Computed values

crystal	space group	method	volume per atom [Å3/atom]	experiment
Ho-Ir-Pt compound Ho₂IrPt	P4/mmm	PBEsol	19.5	-
tantalum molybdenum sulfide (TaMoS₄)	Pmma	r²SCAN	19.6	-
samarium silver germanide (SmAg₂Ge₂)	I4/mmm	r²SCAN	20.0	-
bismuth molybdenum oxide (Bi₂MoO₆)	Aea2	r²SCAN	14.1	Bi2MoO6 (Pca21): volume = 13.62 Å³/atom (diffraction)
BaY2In3	P4/mmm	PBE	30.3	-
niobium iron boride (NbFeB)	P6̄2m	r²SCAN	11.1	volume = 11.22 Å³/atom (diffraction)
W2Si3	I4/mmm	r²SCAN	13.7	-
MnOBr	Pmmn	r²SCAN+rVV10	17.7	-
RhOF	P2₁3	r²SCAN	10.3	-
KCu4Ge2	R-3m	r²SCAN	18.0	-
HfPS	P4/nmm	r²SCAN	16.6	-
scandium indium nitride (Sc₂In₄N)	Amm2	r²SCAN	20.3	-
ThCr2Si2-type SrCo₂Si₂	-	PBE	16.6	-
tantalum niobium vanadium oxide (TaNbV₂O₁₀)	P2₁/c	r²SCAN+rVV10	15.8	-
cristobalite-like germanium diselenide	I4̄2d	r²SCAN+rVV10	27.0	-
Pr₄O₄S₃	Amm2	HSE06	19.4	-